Simulation summary

formula & space group & case & functional & remark & highest Γ-point phonon frequency [cm⁻¹] & observed \\
\hline
In4Al2N5P & P3m1 & - & MACE-MPA-0 (machine-learned potential) & without LO-TO splitting & 684 & - \\
fluorite-type H2Lu & - & under biaxial strain of +1.5% in the (110) plane, other dimensions fixed & DFT (r2SCAN) & without LO-TO splitting & 1190 & unstrained H2Lu (Fm-3m): highest zone-centre phonon = 1200 cm⁻¹ (powder, Raman spectroscopy) \\